## karrooite (magnesium dititanate) in Cmcm
DFT-LDA results
volume: 11.0 Å³/atom
observed: volume 11.37 Å³/atom (diffraction)

## 1T-TiTe2 in P-3m1, sheet, 2 layers
r2SCAN+D3(BJ) results
mean distance to the nearest neighbour: 2.764 Å
height between the outermost atoms: 10.10 Å
mean spacing of the layers: 6.672 Å

## WMoAl10 in P312, Zn substituting for Al (site 3 of 5), 1 in 30
GGA-PBE results
density of states within about 0.4 eV of the Fermi level: 0.196 states/eV per atom

## ordered W0.25Mo0.75S1.5Se0.5 in P3m1, neutral Mo vacancy defect (site 3 of 3), 36-atom cell
r2SCAN meta-GGA results
net spin moment of the cell: 0.076 μB
largest spin moment on one atom: 0.013 μB

## silicon
GFN1-xTB (tight binding) results
calculated band gap: 0.58 eV
observed: band gap 1.1 eV (diamond structure, 0 K)

## Zn3Cd2HgS6 in Pm
GGA-PBEsol results
energy of formation: -0.63 eV/atom

## C5Si in P3m1, under +0.75% of biaxial strain in the (0001) plane ({111} on the underlying cubic axes)
HSE06@PBE results
calculated widest gap near the Fermi level: 2.260 eV
calculated gap between filled and empty levels: 2.260 eV

## CuPt-type In0.5Ga0.5P(11-20) slab, 6.1 Å film
PET-OMAD-S+D3(BJ) (machine-learned potential) results
surface energy: 1.04 J/m2

## Sc4AlInN6 in Cmmm, neutral N vacancy (site 1 of 4), 24-atom cell, from the pure elements
PET-OMat-S (machine-learned potential) results
defect formation energy: 1.80 eV

## ε-triiron nitride
GGA-PBE results
density of states within about 0.4 eV of the Fermi level: 0.862 states/eV per atom
spin polarisation near the Fermi level: -43.59 %
largest spin moment on one atom: 2.082 μB
observed: ordered moment 2.2 μB (powder, for Fe, 4.2 K, time-of-flight neutron diffraction)

## Mo2CuAl5 in P4/mmm, neutral Al vacancy defect (next to 6 Al, 2 Cu and 4 Mo), 32-atom cell
LAK results
density of states within about 0.4 eV of the Fermi level: 0.326 states/eV per atom

## copper(II) oxide in P42/mmc, neutral O vacancy defect, 32-atom cell, Cu-rich
GGA-PBEsol results
defect formation energy: 0.86 eV

## rhombohedral Sb2Te3 in R-3m, Bi substituting for Te (3-fold site), 1 in 21
rev-vdW-DF2 results
calculated gap between filled and empty levels: 0.000 eV

## ordered In0.5Ga0.5As0.5Sb0.5 in P3m1
GGA-PBEsol results
volume: 28.5 Å³/atom

## ordered Ge0.5Si0.5O2(001) slab in P21/c, 7.1 Å film
GGA-PBE results
ionization energy: 7.16 eV

## ordered Sb2S1.5Se1.5 in Pmn21
r2SCAN+D3(BJ) results
calculated band gap: 1.19 eV
observed: Sb2S1.5Se1.5 (alloy, Pnma): band gap 1.33 eV (nanostructure, optical absorption)